Calculated properties

r2SCANh predicts that tetragonal CaCdSn2As4 (I-4, #82) has a volume of 29.9 Å³/atom.
r²SCAN predicts that TaVSi (Pnma) has a volume of 14.5 Å³/atom.
r²SCAN predicts that trigonal Zr3C2Bi2 (P-3m1, #164) has a volume of 20.7 Å³/atom.
HSE gives cubic Mg13Co3O16 (Pm-3m, #221) a volume of 9.3 Å³/atom.
r²SCAN gives triclinic Cu23O12 (P-1, #2) a volume of 12.7 Å³/atom.
HSE gives tetragonal RbAg2NbS4 (I-42m, #121) a volume of 26.3 Å³/atom.
GGA-PBEsol gives cubic ordered Sr0.25Ca0.75 (Pm-3m, #221) a volume of 43.2 Å³/atom.
r2SCAN+U gives tetragonal TiGe2V2O10 (P4_2/mnm, #136) a volume of 9.7 Å³/atom.
r2SCAN+rVV10 predicts that monoclinic CsMgAlTe3 (C2/c, #15) has a volume of 37.4 Å³/atom.
Experiment gives RuGa (Pm-3m) a volume of 13.64 Å³/atom (diffraction). r2SCAN+rVV10 predicts that B2 RuGa has a volume of 13.4 Å³/atom.
r2SCAN+D4 predicts that rhombohedral Y5Cu2O4(OH)2Se2S2 (R-3m, #166) has a volume of 15.8 Å³/atom.
r²SCAN predicts that Ba4O(O2)3 (C2/m) has a volume of 17.7 Å³/atom.
r²SCAN predicts that orthorhombic CdZnPBr (I2_12_12_1, #24) has a volume of 26.4 Å³/atom.
r²SCAN gives Li4HfS4 (Pnma) a volume of 20.0 Å³/atom.
HSE gives tetragonal NaSrWReO8 (I-4, #82) a volume of 14.7 Å³/atom.
When CuP2O6 (C2/c) is measured, the volume is 11.86 Å³/atom (diffraction). r2SCAN+U+rVV10 gives monoclinic CuP2O6 (C2/c, #15) a volume of 11.8 Å³/atom.
r2SCAN+rVV10 gives CaAu2Te2 (P-3m1) a volume of 28.2 Å³/atom.
r²SCAN gives hexagonal LiTiAs (P6_3/mmc, #194) a volume of 15.7 Å³/atom.
r²SCAN gives tetragonal KCoO (I4/mmm, #139) a volume of 19.7 Å³/atom.
r2SCAN+rVV10 gives trigonal MnZr3Se7 (P-3, #147) a volume of 24.4 Å³/atom.
r²SCAN predicts that trigonal Hf8In2Al2N5 (P-3m1, #164) has a volume of 15.5 Å³/atom.
r2SCAN+U gives monoclinic LiMgNiO3 (Cm, #8) a volume of 8.6 Å³/atom.
r²SCAN gives monoclinic Hf2Zr2TiC4N (C2/m, #12) a volume of 12.1 Å³/atom.
r²SCAN predicts that hexagonal PtAg2 (P6_3/mmc, #194) has a volume of 16.3 Å³/atom.
r²SCAN gives triclinic Ti4N5 (P-1, #2) a volume of 10.2 Å³/atom.
r2SCAN0 predicts that triclinic Ba24HgHf5O34(O2) (P1, #1) has a volume of 18.3 Å³/atom.
r2SCAN+rVV10 predicts that rhombohedral Ba2La2As3 (R-3m, #166) has a volume of 37.2 Å³/atom.
HSE predicts that KCu2AsS4 (P3121) has a volume of 21.4 Å³/atom.
r²SCAN gives Hf4C2O (C2/m) a volume of 13.9 Å³/atom.
r2SCAN+rVV10 gives Zr2B3Bi (P-6m2) (no spin) a volume of 14.8 Å³/atom.
r2SCAN+rVV10 predicts that orthorhombic ordered Hg0.5Cd0.5As2 (F222, #22) has a volume of 25.1 Å³/atom.
r2SCAN+rVV10 predicts that orthorhombic ordered Cs1.5K1.5Ba2TaO6 (F222, #22) has a volume of 19.6 Å³/atom.